First-principles data

* Ba2Sr3Pt [C2/m]: GGA-PBEsol (remark: doubtful: it relaxed to a cell whose proportions differ from the given one's by over 8%) average volume per atom 47.2 Å³ per atom
* CeCoGe₃ [I4mm]: r²SCAN average volume per atom 17.8 Å³ per atom; vs measured: volume 18.34 Å³/atom (diffraction)
* ScCo₂Sn [Fm-3m]: HSE (remark: doubtful) average volume per atom 16.2 Å³ per atom; vs measured: volume 14.81 Å³/atom (diffraction)
* KCd₂InTe₂Se₂ [Fmm2]: HSE average volume per atom 34.6 Å³ per atom
* CaCdMgSi2 [I-4m2]: HSE average volume per atom 21.4 Å³ per atom
* stannite Cu₂CdSnTe₄, uniaxially strained by +1.5% along [100]: PET-MAD-S 1.6 (machine-learned potential) average volume per atom 30.4 Å³ per atom
* ZrSi₃C₄ [R3m]: MACE-MPA-0 (machine-learned potential) average volume per atom 11.9 Å³ per atom
* Hg₄SnS₄Te [R3m]: PET-OMat-S (machine-learned potential) average volume per atom 23.7 Å³ per atom
* ordered CdS₀.₂₅Te₀.₃₇₅Se₀.₃₇₅ [P1]: vdW-DF-C09 average volume per atom 29.7 Å³ per atom
* ordered CdS₀.₂₅Se₀.₅Te₀.₂₅ [Pmm2]: GGA-PBEsol average volume per atom 28.6 Å³ per atom
* GaGeTe [C2/m], +1.5% uniaxial strain along [100]: DFT-LDA average volume per atom 26.8 Å³ per atom
* NbAu₂Ga [Cmmm]: MACE-MPA-0 (machine-learned potential) average volume per atom 17.2 Å³ per atom
* Te₄Bi₃AsSe₂ [Cm]: r2SCAN+D3(BJ) average volume per atom 31.5 Å³ per atom
* IrAl₃ [P2/c]: GGA-PBEsol average volume per atom 14.4 Å³ per atom
* W [Im-3m]: PET-OMat-S (machine-learned potential) average volume per atom 16.2 Å³ per atom; vs measured: volume 15.85 Å³/atom (298 K, diffraction)
* CuHg2BS4 [I-4], -0.75% uniaxial strain along [100]: GGA-PBEsol average volume per atom 18.7 Å³ per atom
* ordered Si₀.₂₅Ge₀.₇₅SSe [P1]: r2SCAN+D3(BJ) average volume per atom 25.9 Å³ per atom
* NbV3Au4Al4 [C2/m]: r²SCAN (remark: not the ground state) average volume per atom 16.1 Å³ per atom
* Ta₂W₂Al [I4/mmm]: GGA-PBEsol average volume per atom 16.3 Å³ per atom
* ordered Mg₀.₅Zn₀.₅Te [I-42d]: GGA-PBEsol average volume per atom 30.6 Å³ per atom
* SrSnAs [Cmcm]: PET-OMat-S (machine-learned potential) average volume per atom 29.5 Å³ per atom
* ordered Ti₃In₀.₅Ga₀.₅N [Fm-3m]: optB88-vdW average volume per atom 14.3 Å³ per atom
* HfZr2S2Se2Te2 [Cm]: rVV10 average volume per atom 27.4 Å³ per atom
* LiScAlBiO₆ [R3], uniaxially strained by +3% along [1-100]: GGA-PBEsol average volume per atom 11.1 Å³ per atom
* PbCdSn₂Se₄ [Pmmm]: B3PW91 average volume per atom 27.0 Å³ per atom
* YbAgSb [F-43m]: HSE average volume per atom 26.6 Å³ per atom; vs measured: YbAgSb (Pnma): volume 24.57 Å³/atom (diffraction)
* Ce₂FeCo₃P₄ [C222]: MACE-MPA-0 (machine-learned potential) average volume per atom 14.2 Å³ per atom
* wurtzite ZnS, uniaxially strained by +0.75% along [1-100]: PET-OMat-S (machine-learned potential) average volume per atom 20.3 Å³ per atom; vs measured: unstrained ZnS (P63mc): volume 19.81 Å³/atom (diffraction)
* YVO₄ [Cmcm]: r²SCAN average volume per atom 14.9 Å³ per atom; vs measured: YVO4 (I41/amd): volume 13.28 Å³/atom (diffraction)
* Sc₄YN₅ [I4/m]: GAM average volume per atom 12.4 Å³ per atom
* Cs2SrZnBi2 [P-4m2]: HSE average volume per atom 42.8 Å³ per atom
* CsKCd2SPo2 [Cm]: rev-vdW-DF2 average volume per atom 37.5 Å³ per atom